DFT results

| Formula | Space group | Case | Method | Remark | Calculated smallest direct gap [eV] | experimental value |
|---|---|---|---|---|---|---|
| cesium calcium bromide | Pm-3m, #221 | in the CsPbBr$_{3}$ lattice | DFT (PBE) | - | 4.281 | - |
| Ba4Zr3HfO12 | P4/mmm | - | PBE0 | - | 5.726 | - |
| SnO | - | sheet, +1% uniaxial strain in its plane, at right angles to a shortest lattice vector | rSCAN | doubtful: it relaxed to a cell whose proportions differ from the given one's by over 8% | 3.060 | - |
| Janus SnSSe | - | - | optB88-vdW | - | 0.711 | - |
| BaPbTi$_{2}$O$_{6}$ | P4/mmm, #123 | -2.25% biaxial strain parallel to (001) | DFT (LDA) | - | 1.911 | - |
| tin disulfide | - | 2D slab, uniaxial Δa/a$_{0}$ = +1.6%, with a the shortest lattice vector | DFT (PBE) | - | 1.787 | - |
| Sn2HfGeSi2N8 | Cm | -1.6% uniaxial strain along [001] | DFT (PBEsol) | - | 1.090 | - |
| Al4PAs3 | P-43m | -2% uniaxial strain along [001] | HSE06@PBE | - | 1.848 | - |
| ordered Cs$_{0.5}$Rb$_{0.5}$SnCl$_{3}$ | P4/mmm, #123 | - | DFT (PBEsol) | - | 0.532 | - |
| WMoS3Te | P3m1 | -3% biaxial strain in the (0001) plane | DFT (LDA) | - | 0.978 | - |
| Ti$_{3}$SiO$_{8}$ | C2/m, #12 | - | optB88-vdW | - | 1.444 | - |
| ScAl3O6 | R3 | - | DFT (PBEsol) | - | 5.216 | - |
| zinc blende cadmium telluride | - | ε_[111] = +0.5%, uniaxial | hybrid DFT (HSE06) | - | 1.388 | unstrained CdTe (zincblende, F-43m): band gap = 1.49 eV (298 K, direct) |
| ordered GaTe$_{0.5}$Se$_{0.5}$ | P-6m2, #187 | under an applied pressure of 3 GPa | HSE06@PBE | - | 0.801 | GaTe0.5Se0.5 (alloy, monoclinic, C2/m): band gap = 1.8 eV (nanostructure, photoluminescence) |
| NaTlZn$_{2}$F$_{6}$ | Pmm2, #25 | under an applied pressure of 7.5 GPa | GW (G₀W₀@PBEsol) | - | 6.955 | - |
| Cu$_{2}$WS$_{2}$Se$_{2}$ | P2, #3 | ε_[010] = +4.5%, uniaxial | GLLB-SC | - | 2.163 | - |
| Sr$_{3}$AsSb | Pm-3m, #221 | - | BLYP | doubtful: the gap is so narrow that the bands may be crossed or inverted | 0.131 | - |
| Pb$_{3}$ZrTi$_{2}$O$_{9}$ | P4mm, #99 | -1.5% biaxial strain parallel to (001) | DFT (PBEsol) | - | 2.288 | - |
| reidite (zirconium silicate) | I4$_{1}$/a, #88 | -1% biaxial strain parallel to (001) | DFT (PBE) | - | 4.358 | - |
| GaNO4 | I-4 | - | GW (G₀W₀@PBE) | - | 7.540 | - |
| Li$_{2}$ZnOSe | P4/mmm, #123 | ε_[100] = -1.2%, uniaxial | PBE0 | - | 2.118 | - |
| 2H-aluminum phosphide | - | ε_[1-100] = +1%, uniaxial | DFT (PBEsol) | - | 2.214 | unstrained AlP (F-43m): smallest direct gap = 3.56 eV (300 K) |
| ordered Hg$_{0.25}$Zn$_{0.75}$Se$_{0.5}$Te$_{0.5}$ | Pmm2, #25 | -0.5% biaxial strain parallel to (001) | HSE06@PBE | - | 1.085 | - |
| Pb$_{2}$SnTiO$_{6}$ | Pmm2, #25 | in the Ba$_{2}$SnTiO$_{6}$ lattice | DFT (r2SCAN) | - | 2.579 | - |
| Na3BrI2 | P-3m1 | +3% biaxial strain in the (0001) plane | PBE0@PBE | - | 5.079 | - |
| LaYSc2O6 | P-3m1 | on the lattice of LaYAl2O6 | DFT (LDA) | - | 3.292 | - |
| wurtzite indium nitride | P6$_{3}$mc, #186 | - | HSEsol | - | 0.690 | band gap = 0.7 eV (approximate) |
| Ca$_{2}$OF$_{2}$ | Cmmm, #65 | under an applied pressure of 1.5 GPa | PBE+D3 | - | 3.337 | - |
| ordered Sc$_{0.5}$Al$_{0.5}$N | P4/mmm, #123 | -2% biaxial strain parallel to (110) | DFT (LDA) | - | 0.528 | - |
| LaSiGeTaO$_{8}$ | I-4m2, #119 | - | AM05 | - | 3.208 | - |
| gallium(II) sulfide | - | 2D slab | DFT (PBE) | - | 2.512 | - |
| BiSbSeTe$_{2}$ | - | 2D slab | HSE03 | - | 1.322 | - |